When In2Al3N5 [R3m] (-1% biaxial strain in the (0001) plane) is calculated with LDA, the electron effective mass m* is 0.18 mₑ.
When In$_{2}$PCl [P$\bar{6}$m2, No. 187] is calculated with rev-vdW-DF2, the volume per atom is 34.6 Å^3/atom.
We ran LAK on CoRuSi$_{4}$ [R$\bar{3}$m, No. 166] and found that its DOS near E$_{F}$ (about ±0.2 eV) is 0.319 states/eV per atom.
When In4PAs2Sb [R3m] (+1% biaxial strain in the (0001) plane) is calculated with LDA, the total energy per atom referenced to zero strain is 2.043 meV atom⁻¹ and the mean in-plane stress σ$_{∥}$ (positive = tensile) is 1.121 GPa.
When CrAgSeTe [R3m, No. 160] is calculated with MS2, the total magnetic moment per atom is 0.75 Bohr magnetons per atom.
When Zn$_{2}$PbSeTe$_{2}$ [Cm, No. 8] is calculated with PBEsol, the calculated band-gap energy is 0.39 eV.
When SiGe [P$\bar{3}$m1, No. 164] (uniaxial [0001] strain of -3%) is calculated with LDA (remark: doubtful: the gap is so narrow that the bands may be inverted), the directionally averaged hole effective mass (harmonic mean) is 0.204 mₑ.
We ran HSE06@PBE on NbTaO$_{5}$ [P2/m, No. 10] (shear strain of +2.25% between the [001] and [010] directions) and found that its calculated smallest valence-to-conduction band gap at the same k-point is 3.838 eV.
We ran PBEsol on GaAl$_{5}$N$_{6}$ [P31m, No. 157] (uniaxial [0001] strain of -3%) and found that its volume per atom is 10.4 Å^3/atom.
When Ga$_{2}$InPAs$_{2}$ [P3m1, No. 156] (uniaxial [11$\bar{2}$0] strain of +2%) is calculated with GFN1-xTB (tight binding), the lowest optical-branch frequency at the BZ center (negative for an imaginary mode) is 31.45 1/cm.
When TiHf3C3N [R3m] (+1% biaxial strain in the (0001) plane) is calculated with LDA, the DOS near E$_{F}$ (about ±0.2 eV) is 0.194 states/eV per atom.
When MoW2N3 [P-62c] (+2% biaxial strain in the (11-20) plane, other dimensions held) is calculated with PBEsol, the DOS near E$_{F}$ (about ±0.4 eV) is 0.471 states/eV per atom and the mean in-plane stress σ$_{∥}$ (positive = tensile) is 13.66 GPa.
When CoBaF$_{4}$ [Cmc2$_{1}$, No. 36] is calculated with LDA, the total magnetic moment per atom is 0.50 Bohr magnetons per atom.
We ran r2SCAN on MnLi$_{2}$P$_{2}$O$_{8}$ [C2/c, No. 15] and found that its highest spin moment of any atom is 2.900 μ_B.
When W$_{3}$MoSi$_{8}$ [C2/m, No. 12] is calculated with MACE-MPA-0 (machine-learned potential), the volume per atom is 13.5 Å^3/atom.
We ran AM05 on rock-salt ZrN [Fm-3m] (+1.5% biaxial strain in the (001) plane) and found that its volume per atom is 12.1 Å^3/atom. In experiments on unstrained ZrN (Fm-3m), the volume is 11.99 Å³/atom (diffraction).
We ran r2SCAN on PbTaSe$_{2}$ [P$\bar{6}$m2, No. 187] (remark: without LO-TO splitting) and found that its top zone-centre optical mode is 276 1/cm.
We ran PET-OMAD-S (machine-learned potential) on RuIr [P-6m2] and found that its volume per atom is 13.7 Å^3/atom.
We ran PBEsol on Ni2Al5 [I4/mmm] (+2.4% uniaxial strain along [110]) and found that its DOS near E$_{F}$ (about ±0.2 eV) is 0.320 states/eV per atom and its uniaxial stress σ (positive in tension) is 3.827 GPa.
We ran PBE on Mg2GeCo3O6 [P3m1] and found that its total magnetic moment per atom is 0.75 Bohr magnetons per atom.
We ran PBEsol on TaTi$_{2}$HfSi$_{4}$ [Pmmm, No. 47] and found that its volume per atom is 15.3 Å^3/atom.
We ran PBEsol on cubic lead zirconate [Pm$\bar{3}$m, No. 221] and found that its E − E(Amm2) is 46.00 meV atom⁻¹.
We ran PBE on iron aluminate spinel (uniaxial [110] strain of -2%) and found that its volume per atom is 9.8 Å^3/atom. Measurements on unstrained FeAl2O4 (Fd-3m) find a volume of 9.69 Å³/atom (diffraction).
When TiWS$_{3}$Te [P3m1, No. 156] is calculated with r²SCAN+rVV10, the total magnetic moment per atom is 0.03 Bohr magnetons per atom.